Calculated properties

r²SCAN gives Fe₂NiMgTe₄ (I4̄2m) a V/N of 27.6 Å³/atom.
r²SCAN+rVV10 gives BiBa₃Cl₃ (Pm3̄m) a V/N of 42.1 Å³/atom.
r²SCAN gives Na2HgF4 (Cmmm) a V/N of 15.4 Å³/atom.
r²SCAN predicts that Hf₄B₂O (P3̄m1) has a V/N of 14.0 Å³/atom.
r²SCAN predicts that PtIrLaSi₂ (I4mm) has a V/N of 18.4 Å³/atom.
r²SCAN predicts that BeB3O5F (Pc) has a V/N of 7.9 Å³/atom.
r²SCAN+rVV10 gives Tl2Mg3(CN2)4 (C2/m) a V/N of 13.4 Å³/atom.
r²SCAN predicts that Nb₂MgO₄ (Pnnm) has a V/N of 11.2 Å³/atom.
r²SCAN+rVV10 gives lithium yttrium iodide (C2) a V/N of 32.9 Å³/atom.
r²SCAN+U gives Co₂BaO₄ (Cmce) a V/N of 15.7 Å³/atom.
r²SCAN predicts that Rh₂MoNa₃As₃ (P2₁/m) has a V/N of 19.3 Å³/atom.
GGA-PBE predicts that ThPb (Fm-3m) has a V/N of 34.1 Å³/atom. Experimentally, ThPb (I41/amd) has a volume of 29.15 Å³/atom (diffraction).
r²SCAN+rVV10 gives Cr₃Cs₂P₃ (Amm2) a V/N of 24.9 Å³/atom.
r²SCAN predicts that InHTe (P2₁3) has a V/N of 27.7 Å³/atom.
r²SCAN predicts that CrKTe₂ (R3̄m) has a V/N of 29.6 Å³/atom.
r²SCAN predicts that PbSr₂TeO₆ (C2/m) has a V/N of 15.3 Å³/atom.
r²SCAN+rVV10 predicts that Cr₂TiC₂Cl₂ (P3̄m1) has a V/N of 13.7 Å³/atom.
r²SCAN+D4 gives ScSI (Pmmn) a V/N of 30.0 Å³/atom.
r²SCAN predicts that TlCu2VO4 (P42/nmc) has a V/N of 17.0 Å³/atom.
r²SCAN+rVV10 predicts that TiRbI₃ (P6₃/mmc) has a V/N of 37.7 Å³/atom. As measured, TiRbI3 (P63cm) has a volume of 38.58 Å³/atom (diffraction).
GGA-PBE predicts that Mn₆Cs₃Te₈ (C2) has a V/N of 36.4 Å³/atom.
r²SCAN predicts that Sn₉Rb₄ (I4mm) has a V/N of 42.0 Å³/atom.
r²SCAN+rVV10 gives beta-zirconium nitride bromide a V/N of 18.7 Å³/atom. When ZrNBr (Pmmn) is measured, the volume is 21.37 Å³/atom (diffraction).
r²SCAN predicts that TlCs₂BF₆ (Fm3̄m) has a V/N of 16.8 Å³/atom.
r²SCAN+D4 predicts that rhombohedral AsI3 (R-3) has a V/N of 39.7 Å³/atom. Measurements on it find a volume of 40.19 Å³/atom (diffraction).
GGA-PBE predicts that LuRb₃Cl₆ (R3̄c) has a V/N of 36.2 Å³/atom.
r²SCAN+rVV10 gives indium sulfide bromide (Pmmn) a V/N of 26.1 Å³/atom.
r²SCAN gives CsCu3CdF12 (P213) a V/N of 16.5 Å³/atom.
r²SCAN gives ZnMnY (P6₃/mmc) a V/N of 20.9 Å³/atom.
r²SCAN gives RhW₂Sc (P4mm) (spin polarisation off) a V/N of 16.3 Å³/atom.
GGA-PBE gives HfZnF₆ (R3̄) a V/N of 16.6 Å³/atom.
GGA-PBE predicts that CrCsF₃ (P4/mbm) has a V/N of 18.3 Å³/atom.